Simulation summary

| Crystal | Space group | System | measured | Functional | Remark | Result |
|---|---|---|---|---|---|---|
| CdPO3 | R3 | +2.4% uniaxial strain along [0001], other dimensions held | - | GGA-PBEsol | - | ΔE vs. the undeformed cell 0.995 meV/atom; applied uniaxial stress (σ > 0 for tension) 0.934 GPa |
| SrRu2As2 | I4/mmm | -3% uniaxial strain along [100] | - | SevenNet-0 (machine-learned potential) | - | ΔE vs. the undeformed cell 4.459 meV/atom; applied uniaxial stress (σ > 0 for tension) -2.191 GPa |
| trigonal VMoS2Se2 | P3m1, No. 156 | -0.75% (0001) biaxial strain | - | PBE+D3(BJ) | - | (0001) out-of-plane strain 0.325 % |
| cubic TiO2 | Fd-3m, No. 227 | +1.5% (001) biaxial strain | - | GFN1-xTB (tight binding) | - | ΔE vs. the undeformed cell 1.672 meV/atom; mean in-plane stress σ_∥ (positive = tensile) 0.844 GPa |
| Zn2SSe | P3m1 | at 1.5 GPa | - | GGA-PBE | - | calculated electronic band gap 1.7 eV |
| trigonal Ge6Si5C | P3m1, No. 156 | ε_biax = -2.4% in the (11-20) plane, all other strains zero | - | GFN1-xTB (tight binding) | - | density of states N(E) averaged over approximately E_F ± 0.4 eV 0.148 states/eV per atom |
| rhombohedral Nb4WCN4 | R3m, No. 160 | - | - | PET-OMat-S (machine-learned potential) | - | lowest optical-branch frequency at the BZ center (negative for an imaginary mode) 78.48 cm-1 |
| zinc-blende SiGe | F-43m | - | Si0.5Ge0.5 (diamond-type random alloy, Fd-3m): highest zone-centre phonon = 490 cm⁻¹ (film, 300 K, Raman scattering) | PET-OMAD-S (machine-learned potential) | without LO-TO splitting | highest-frequency Γ mode without LO–TO splitting 403 cm-1 |